Simulation summary

| Crystal | Space group | System | Theory | Remark | Result | measured |
|---|---|---|---|---|---|---|
| HfTi3N | C2/m | (22-1) surface | r2SCAN meta-GGA | - | work function 4.0 eV | - |
| Hf5Zr2N2 | #12 | carbon interstitial | r2SCAN meta-GGA | - | binding energy of one added C atom 2.22 eV; volume that one added C atom takes up 2.8 Å³; change of the cell's net moment with one C atom added 0.00 μB | - |
| CdZr6N4 | Cmcm | - | DFT (PBEsol) | - | formation energy -1.4 eV per atom | - |
| MgNi3Rh3P4 | #187 | - | DFT (PBEsol) | - | volume 13 Å³ per atom | - |
| Tb(SeO3)F | #11 | - | HSE06 hybrid DFT | - | density 4.95 g/cm³; energy above competing phases -11 meV/atom | - |
| Zr3Al3N | Fd-3m | - | r2SCAN meta-GGA | - | density 5.31 g/cm³; energy above competing phases 38 meV/atom; cohesive energy 5.60 eV/atom; states at Fermi level 0.47 per eV per atom | - |
| Zr8N5 | P-4m2 | dilute Mo solute | r2SCAN meta-GGA | - | heat of solution of Mo 1.26 eV; heat of solution of Mo at saturation 1.34 eV; change of volume by one atom of Mo -5.5 Å³ | - |
| VFeB | #189 | - | r2SCAN meta-GGA | - | density 6.87 g/cm³; energy above competing phases 107 meV/atom; cohesive energy 5.67 eV/atom; states at Fermi level 0.58 per eV per atom | - |
| ZrFe6Ga6 | Immm | - | r2SCAN meta-GGA | - | volume 14 Å³ per atom | - |
| lithium thioantimonate | #31 | - | r2SCAN+rVV10 | - | magnetic moment 0.0 μB per atom | - |
| La32GeN31 | #221 | - | r2SCAN meta-GGA | - | volume 19 Å³ per atom | - |
| In6WO12 | R-3 | - | DFT (PBEsol) | - | volume 12 Å³ per atom | volume = 12.19 Å³/atom (diffraction) |
| Cu2NiSiO5 | #12 | - | r2SCANh | - | computed least direct gap 2.70 eV; density 4.86 g/cm³ | - |
| PbAu2F8 | I422 | - | r2SCAN meta-GGA | - | elongation of the equilibrium shape 1.17; flatness of the equilibrium shape 1; mean surface energy of the equilibrium shape 0.233 J/m²; formation energy of a 5 nm particle -1.588 eV per atom; sphericity of the equilibrium shape 0.92 | - |
| Ca2Rh3Al | R-3m | - | r2SCAN meta-GGA | - | magnetic moment 0.0 μB per atom | - |
| RuTlSn4 | Cmcm | - | r2SCAN+rVV10 | - | volume 24 Å³ per atom | - |
| Cu2CdSiTeSe3 | #8 | - | DD-r2SCANH with spin-orbit coupling | - | excess of the least direct gap over the band gap by DD-r2SCANH 0.00 eV | - |
| Sc3TaRu4 | #139 | (213)-oriented surface | r2SCAN meta-GGA | - | work function 3.6 eV | - |
| CaC2-type barium peroxide | - | (100)-oriented surface, on: cation | r2SCAN meta-GGA | - | adsorption energy of H2O on a metal or metalloid ion -1.03 eV; adsorption energy of NH3 on a metal or metalloid ion -0.72 eV; adsorption energy of H2O on a metal or metalloid ion less that of NH3 -0.31 eV | - |
| BaAgPb4 | #63 | - | r2SCAN+rVV10 | with spin-orbit coupling | energy above competing phases 55 meV/atom | - |
| HfNi3Ge2 | #12 | (100)-oriented surface | r2SCAN meta-GGA | - | surface energy 1.7 J/m² | - |
| GaTiTaO6 | #102 | - | r2SCAN meta-GGA | - | formation energy -2.9 eV per atom | - |
| Cu2BeGeTe4 | #82 | - | r2SCAN+rVV10 | - | volume 25 Å³ per atom | - |
| Zr5BN4 | #87 | dilute Ge dopant | r2SCAN meta-GGA | - | heat of solution of Ge 1.76 eV; heat of solution of Ge at saturation 3.67 eV; change of volume by one atom of Ge 15.7 Å³ | - |